Simulation summary

[HSE06] orthorhombic Al₄CO₄ in Cmc2₁, P substitutional on Al (site 1 of 3), P doping level: 6.25%: cell length a = 5.824 angstrom, lattice parameter b = 8.388 angstrom, c = 9.044 angstrom, average distance from the dopant site to its 4 nearest neighbors = 1.888 angstrom, per-atom volume change ΔV/V_0 = -0.989 %
[r2SCAN] cubic La₃ScO in Pm3̄m: cell length a = 5.127 angstrom
[r2SCAN] tetragonal FePtPdCu in I4̄m2: cell length a = 3.949 angstrom, c = 6.969 angstrom
[r2SCAN] Cd8SeTe7 in Fmm2: cell length a = 9.199 angstrom, lattice parameter b = 18.40 angstrom, c = 13.00 angstrom
[r2SCAN] monoclinic Hf₂SnGeO₈ in Pm, N substitutional on O (site 5 of 8), 1-in-16 replacement: cell length a = 4.715 angstrom, lattice parameter b = 3.153 angstrom, c = 9.462 angstrom, average distance from the dopant site to its 3 nearest neighbors = 2.128 angstrom, per-atom volume change ΔV/V_0 = 0.846 %
[r2SCAN] Ti4VGa3 in I4/mcm (remark: doubtful): cell length a = 10.04 angstrom, c = 5.003 angstrom, theoretical density = 5.949 g/cm^3, average nearest-neighbor distance ⟨d_NN⟩ = 2.605 angstrom, minimum interatomic distance = 2.501 angstrom
[r2SCAN] tetragonal GeSiO₄ in I4̄, In substitutional on Si, In doping level: 20%: cell length a = 5.098 angstrom, c = 7.467 angstrom, average distance from the dopant site to its 4 nearest neighbors = 2.019 angstrom, per-atom volume change ΔV/V_0 = 5.999 %
[PBEsol] LaAg4Zn in F-43m: cell length a = 7.791 angstrom
[r2SCAN] CoAu2Cu3Sn6 in P3m1: cell length a = 4.147 angstrom, c = 15.71 angstrom
[r2SCAN] CaSnO3 in R-3, Cu substituting for Sn, 1 in 6: cell length a = 5.473 angstrom, c = 15.29 angstrom, average distance from the dopant site to its 6 nearest neighbors = 2.002 angstrom, per-atom volume change ΔV/V_0 = -1.847 %
[PBEsol] Y2C2Se in P-1, O substituting for C (site 2 of 2), 1 in 12: cell length a = 3.958 angstrom, lattice parameter b = 6.719 angstrom, c = 7.057 angstrom, average distance from the dopant site to its nearest neighbor = 1.411 angstrom, per-atom volume change ΔV/V_0 = -0.442 %
[PBEsol] orthorhombic BaSi₂ in Pnma: cell length a = 8.827 angstrom, lattice parameter b = 6.633 angstrom, c = 11.35 angstrom; vs measured: a = 8.92, b = 6.75, c = 11.57 Å (diffraction, on the paper's own axes)